Calculated properties

Formula; Space group; Functional; Result; lab value
Au2Nb; P6/mmm; r²SCAN; "a-axis length 4.663 Å; lattice parameter c 2.743 Å; D_calc 15.66 g/cm3; mean distance to the closest neighbouring atom 2.709 Å"; a = 4.61, c = 2.72 Å (diffraction)
ordered CdS0.4Te0.6; R3m; HSEsol; calculated band gap 0.78 eV; -